At the r2SCAN+D3(BJ) level, intermetallic Ta$_3$Mo$_2$ (space group No. 123) shows a DOS near E$_F$ (about ±0.4 eV) of 0.860 states/eV per atom. According to r2SCAN, Zn_Cu in BCaCuNi3 (space group P6/mmm) (on 1 of 6 sublattice sites) has a DOS near E$_F$ (about ±0.4 eV) of 0.366 states/eV per atom. According to r2SCAN+rVV10, Cr substituting for Ru in RuAl6 (space group Cmcm) (1 in 4) has a DOS near E$_F$ (about ±0.4 eV) of 0.261 states/eV per atom. At the r2SCAN level, Zn replacing Pt in intermetallic MoPt$_4$ (space group No. 12) (substitution level 1/24) shows a DOS near E$_F$ (about ±0.4 eV) of 0.743 states/eV per atom. According to HSE06, a neutral H interstitial defect in LaCoC (lanthanum cobalt carbide) (space group No. 131) (calculated in a cell of 24 atoms) has a DOS near E$_F$ (about ±0.4 eV) of 0.351 states/eV per atom. According to HISS, Si replacing B (next to 3 As and 1 P) in In$_3$B$_3$P$_5$As (space group No. 156) (substitution level 1/9) has a DOS near E$_F$ (about ±0.4 eV) of 0.055 states/eV per atom. According to PBEsol+SOC, LTO NiLa$_2$O$_4$ has a DOS near E$_F$ (about ±0.4 eV) of 0.278 states/eV per atom, a largest atomic spin magnetic moment of 0.502 Bohr magnetons and a largest absolute orbital contribution to an atom's magnetic moment of 0.083 Bohr magnetons. In experiments on NiLa2O4 (Cmce), the ordered moment is 1.7 μB (for Ni, roughly, by neutron diffraction). According to HSE12, a neutral Si vacancy in Hf4C2SiGe (space group P-6m2) (32-atom cell) has a DOS near E$_F$ (about ±0.4 eV) of 0.291 states/eV per atom. According to v2-sregTM, Ni$_2$AuSe$_3$ (nickel gold selenide) (space group No. 164) has a DOS near E$_F$ (about ±0.4 eV) of 0.355 states/eV per atom. According to PBEsol, Ag replacing Pd (11-fold site) in Fe2P-type Pd$_2$Ge (dopant: Ag, 16.7%) has a DOS near E$_F$ (about ±0.4 eV) of 0.189 states/eV per atom. According to HSE06, Y$_4$CN (space group No. 74) has a DOS near E$_F$ (about ±0.4 eV) of 0.503 states/eV per atom. At the optB88-vdW level, Au replacing vanadium in GaV$_2$C MAX phase (substitution level 1/16) shows a DOS near E$_F$ (about ±0.4 eV) of 0.630 states/eV per atom. At the BEEF-vdW level, Al$_2$CuPt$_2$FeTi$_2$ (space group No. 115) shows a DOS near E$_F$ (about ±0.4 eV) of 0.529 states/eV per atom, a spin polarisation of the electronic states near the Fermi level of 18.86 % and a largest atomic spin magnetic moment of 1.631 Bohr magnetons. According to GAM, SrMgZn$_2$Si$_2$ (strontium magnesium zinc silicide) (space group No. 12) has a DOS near E$_F$ (about ±0.4 eV) of 0.220 states/eV per atom. At the optPBE-vdW level, a neutral vacant Hf site in intermetallic HfPtPd$_2$ (space group No. 123) (calculated in a cell of 32 atoms) shows a DOS near E$_F$ (about ±0.4 eV) of 0.495 states/eV per atom. At the r2SCAN level, Ga replacing Sn (site 3 of 3) in intermetallic AuCuSn$_2$ (space group No. 2) (substitution level 1/12) shows a DOS near E$_F$ (about ±0.4 eV) of 0.328 states/eV per atom. According to BEEF-vdW, intermetallic Au$_6$CuIn$_2$ (space group No. 136) has a DOS near E$_F$ (about ±0.4 eV) of 0.255 states/eV per atom. At the HSE06 level, Ni replacing Cu (site 1 of 2) in Cu$_3$Si (copper silicide) (space group No. 59) (substitution level 1/24) shows a DOS near E$_F$ (about ±0.4 eV) of 0.220 states/eV per atom. According to OFR2, Ba substituting for Sr in SrIrRh2Ga4 (space group R-3m) (1 in 4) has a DOS near E$_F$ (about ±0.4 eV) of 0.406 states/eV per atom. According to r2SCAN+SOC, a neutral vacant Sc site in intermetallic ScPt$_4$Al$_3$ (space group No. 166) (calculated in a cell of 32 atoms) has a DOS near E$_F$ (about ±0.4 eV) of 0.335 states/eV per atom. At the r2SCAN+SOC level, intermetallic Pt$_2$Ag$_3$ (space group No. 10) shows a DOS near E$_F$ (about ±0.4 eV) of 0.478 states/eV per atom. At the LDA level, Ni substituting for Cu in V2CuAl (space group P4/mmm) (1 in 8) shows a DOS near E$_F$ (about ±0.4 eV) of 0.889 states/eV per atom. At the PBEsol level, intermetallic NbVNi$_{12}$In$_2$ (space group No. 139) shows a DOS near E$_F$ (about ±0.4 eV) of 0.573 states/eV per atom and an enthalpy of mixing ΔH$_{mix}$ from the P4/mmm end members VNi$_6$In and NbNi$_6$In of 3.339 meV per atom. At the HSE06 level, Ir substituting for Rh (8-fold site) in Rh3NiZn4 (space group P4/mmm) (1 in 12) (remark: doubtful) shows a DOS near E$_F$ (about ±0.4 eV) of 0.318 states/eV per atom. According to r2SCAN, Nb$_3$Se$_4$ (niobium selenide) (space group No. 176) has a DOS near E$_F$ (about ±0.4 eV) of 0.422 states/eV per atom. At the r2SCAN level, Ti replacing Mo (site 1 of 3) in VMo$_3$S$_3$Se$_5$ (space group No. 156) (substitution level 1/9) shows a DOS near E$_F$ (about ±0.4 eV) of 0.309 states/eV per atom, a spin polarisation of the electronic states near the Fermi level of -5.88 % and a largest atomic spin magnetic moment of 1.062 Bohr magnetons. At the OFR2 level, Eu2Hf2O7 (space group Fd-3m) shows a DOS near E$_F$ (about ±0.4 eV) of 0.484 states/eV per atom, a spin polarisation of the electronic states near the Fermi level of 99.35 % and a largest atomic spin magnetic moment of 5.841 Bohr magnetons. At the r2SCAN level, Al$_8$RuCo$_3$Ta$_2$Ti$_2$ (space group No. 42) shows a DOS near E$_F$ (about ±0.4 eV) of 0.626 states/eV per atom and an enthalpy of mixing ΔH$_{mix}$ from the P4mm end members TiTaCo$_2$Al$_4$ and TiTaRu$_2$Al$_4$ of 6.316 meV per atom. According to r2SCAN, NiAs-type AlP has a DOS near E$_F$ (about ±0.4 eV) of 0.146 states/eV per atom. At the HSE12 level, a neutral N vacancy (site 1 of 5) in In8N5As3 (space group P3m1) (48-atom cell) shows a DOS near E$_F$ (about ±0.4 eV) of 0.106 states/eV per atom. According to v2-sregTM, intermetallic VIr$_2$ (space group No. 141) has a DOS near E$_F$ (about ±0.4 eV) of 0.789 states/eV per atom, a spin polarisation of the electronic states near the Fermi level of 16.91 % and a largest atomic spin magnetic moment of 0.365 Bohr magnetons. According to PBEsol, a neutral vacant Si site in a sheet of Hf$_2$SiAsTe$_2$ (calculated in a cell of 54 atoms) (remark: doubtful) has a DOS near E$_F$ (about ±0.4 eV) of 0.242 states/eV per atom.